[r²SCAN] C15 Al₂Sc (#227): cell parameter a = 7.556 Å, ρ = 3.046 g/cm^3, average distance from each atom to its closest neighbor = 2.825 Å [measured: a = 7.58 Å (powder XRD), density 3.017 g/cm³ (X-ray density)]
[r²SCAN] Nb₅CN₄ (#166), at 9 GPa: cell parameter a = 3.108 Å, c lattice constant = 37.92 Å, ρ = 8.363 g/cm^3, average distance from each atom to its closest neighbor = 2.178 Å, shortest C–X distance (X in the first shell) = 2.161 Å, longest C–neighbour distance in the first coordination sphere = 2.161 Å
[GGA-PBE] yttrium scandium indium nitride (YSc₂InN₄) (#10), +1% uniaxial strain along [001]: cell parameter a = 5.688 Å, b lattice parameter = 3.302 Å, c lattice constant = 5.809 Å, ρ = 5.672 g/cm^3, average distance from each atom to its closest neighbor = 2.303 Å, shortest In–X distance (X in the first shell) = 2.369 Å
[GGA-PBE] intermetallic RhCo (#187), +2% biaxial strain in the (0001) plane: cell parameter a = 2.713 Å, c lattice constant = 4.147 Å, ρ = 10.17 g/cm^3, average distance from each atom to its closest neighbor = 2.599 Å, shortest Rh–X distance (X in the first shell) = 2.599 Å, longest Rh–neighbour distance in the first coordination sphere = 2.713 Å
[LDA] indium gallium aluminum arsenide (In₄GaAlAs₆) (#156), +1.6% biaxial strain in the (0001) plane: cell parameter a = 4.240 Å, c lattice constant = 20.27 Å, ρ = 5.290 g/cm^3, average distance from each atom to its closest neighbor = 2.539 Å, shortest Al–X distance (X in the first shell) = 2.439 Å, longest Al–neighbour distance in the first coordination sphere = 2.542 Å
[r²SCAN] scandium aluminum indium nitride (Sc₃Al₂InN₆) (#25): cell parameter a = 3.089 Å, b lattice parameter = 4.468 Å, c lattice constant = 9.282 Å, ρ = 5.026 g/cm^3, average distance from each atom to its closest neighbor = 2.131 Å
[GGA-PBE] intermetallic NbAg₂ (#181), at 4.5 GPa: cell parameter a = 4.930 Å, c lattice constant = 7.450 Å, ρ = 9.804 g/cm^3, average distance from each atom to its closest neighbor = 2.803 Å, average nearest-neighbor distance at the 10-coordinate Ag site = 2.852 Å
[GGA-PBEsol] tetragonal TiPbO₃ (#99), +0.8% uniaxial strain along [110]: cell parameter a = 3.893 Å, c lattice constant = 4.140 Å, ρ = 8.022 g/cm^3, average distance from each atom to its closest neighbor = 2.004 Å, shortest Pb–X distance (X in the first shell) = 2.516 Å, longest Pb–neighbour distance in the first coordination sphere = 2.798 Å [measured: unstrained TiPbO3 (macedonite, tetragonal, P4mm): density 7.82 g/cm³ (natural mineral); unstrained TiPbO3 (tetragonal perovskite, P4mm): a = 3.899, c = 4.153 Å (298 K)]
[GGA-PBEsol] Mg₄Pb₄S₇Se (#8), -0.5% biaxial strain in the (100) plane: cell parameter a = 16.64 Å, b lattice parameter = 8.597 Å, c lattice constant = 5.981 Å, ρ = 4.773 g/cm^3, average distance from each atom to its closest neighbor = 2.566 Å, shortest Mg–X distance (X in the first shell) = 2.435 Å
[r²SCAN] tantalum phosphide (TaP) (#187): cell parameter a = 3.318 Å, c lattice constant = 3.315 Å, ρ = 11.13 g/cm^3, average distance from each atom to its closest neighbor = 2.533 Å, shortest distance between tantalum and a neighbouring atom = 2.533 Å [measured: TaP (tetragonal, I41md): density 11.15 g/cm³]
[GGA-PBEsol] ordered Ge₀.₃₇₅Si₀.₆₂₅ (#8), +0.75% uniaxial strain along [100]: cell parameter a = 13.03 Å, b lattice parameter = 3.901 Å, c lattice constant = 6.739 Å, ρ = 3.530 g/cm^3, average distance from each atom to its closest neighbor = 2.377 Å, shortest Si–X distance (X in the first shell) = 2.362 Å
[PBE+U] intermetallic GdPt₂Ga₂ (#129): cell parameter a = 4.152 Å, c lattice constant = 10.99 Å
[GGA-PBEsol] monoclinic HfO₂ (#14): cell parameter a = 5.077 Å, b lattice parameter = 5.157 Å, c lattice constant = 5.246 Å, ρ = 10.33 g/cm^3, average distance from each atom to its closest neighbor = 2.065 Å, ∠(a, c) of the conventional cell = 99.65 degrees [measured: a = 5.117, b = 5.175, c = 5.291 Å (on the paper's own axes), density 10.108 g/cm³ (monoclinic, baddeleyite type, 298 K, X-ray density)]
[GGA-PBE] TaCr5N6 (P-6m2): cell parameter a = 2.746 Å, c lattice constant = 15.85 Å, ρ = 8.423 g/cm^3, average distance from each atom to its closest neighbor = 2.050 Å, shortest Cr–X distance (X in the first shell) = 2.036 Å, longest Cr–neighbour distance in the first coordination sphere = 2.046 Å
[GGA-PBEsol] ordered InP₀.₂₅As₀.₇₅ (#38): cell parameter a = 4.271 Å, b lattice parameter = 8.546 Å, c lattice constant = 12.07 Å, ρ = 5.392 g/cm^3, average distance from each atom to its closest neighbor = 2.595 Å
[GGA-PBE] Ga6PAs2Sb3 (Pm), +1.5% uniaxial strain along [001]: cell parameter a = 5.882 Å, b lattice parameter = 4.203 Å, c lattice constant = 12.83 Å, ρ = 5.048 g/cm^3, average distance from each atom to its closest neighbor = 2.520 Å, shortest As–X distance (X in the first shell) = 2.488 Å
[GGA-PBEsol] delta-Ni₂Si: cell parameter a = 4.915 Å, b lattice parameter = 3.700 Å, c lattice constant = 7.008 Å, ρ = 7.582 g/cm^3, average distance from each atom to its closest neighbor = 2.301 Å, shortest Ni–X distance (X in the first shell) = 2.291 Å [measured: a = 4.99, b = 3.72, c = 7.06 Å (diffraction, on the paper's own axes), density 7.4 g/cm³ (300 K)]
[PBE+D3(BJ)] trigonal Te, +0.8% biaxial strain in the (0001) plane: cell parameter a = 4.344 Å, c lattice constant = 5.938 Å, ρ = 6.549 g/cm^3, average distance from each atom to its closest neighbor = 2.913 Å, shortest Te–X distance (X in the first shell) = 2.913 Å, longest Te–neighbour distance in the first coordination sphere = 2.913 Å [measured: unstrained Te (hexagonal (A8), P3121): a = 4.457, c = 5.929 Å (293 K); unstrained Te (hexagonal (trigonal symmetry), P3121): density 6.24 g/cm³ (298 K)]
[GGA-PBEsol] gallium aluminum phosphide (Ga₂AlP₃) (#156), +1.2% biaxial strain in the (0001) plane: cell parameter a = 3.901 Å, c lattice constant = 18.76 Å, ρ = 3.484 g/cm^3, average distance from each atom to its closest neighbor = 2.362 Å, shortest Ga–X distance (X in the first shell) = 2.356 Å, longest Ga–neighbour distance in the first coordination sphere = 2.380 Å
[GGA-PBE] intermetallic NdNi₉Au₂ (#166): cell parameter a = 4.893 Å, c lattice constant = 23.40 Å
[GGA-PBE] InGa5P5As (P3m1): cell parameter a = 3.974 Å, c lattice constant = 19.51 Å, ρ = 4.315 g/cm^3, average distance from each atom to its closest neighbor = 2.404 Å, shortest Ga–X distance (X in the first shell) = 2.369 Å, longest Ga–neighbour distance in the first coordination sphere = 2.480 Å
[r²SCAN] intermetallic Cu₂MnSn (#63), -1.5% biaxial strain in the (100) plane: cell parameter a = 5.775 Å, b lattice parameter = 9.532 Å, c lattice constant = 4.296 Å, ρ = 8.448 g/cm^3, average distance from each atom to its closest neighbor = 2.649 Å, shortest Cu–X distance (X in the first shell) = 2.620 Å
[GGA-PBEsol] hafnium molybdenum iron antimonide (HfMoFe₂Sb₂) (#160), +1% biaxial strain in the (0001) plane: cell parameter a = 4.229 Å, c lattice constant = 20.16 Å, ρ = 10.05 g/cm^3, average distance from each atom to its closest neighbor = 2.473 Å, shortest Hf–X distance (X in the first shell) = 2.606 Å, longest Hf–neighbour distance in the first coordination sphere = 2.985 Å
[GGA-PBEsol] NiLa₂SiO₆ (#123), at 3 GPa (remark: not the ground state): cell parameter a = 3.720 Å, c lattice constant = 7.664 Å, ρ = 7.210 g/cm^3, average distance from each atom to its closest neighbor = 1.961 Å, shortest Ni–X distance (X in the first shell) = 1.860 Å, longest Ni–neighbour distance in the first coordination sphere = 1.860 Å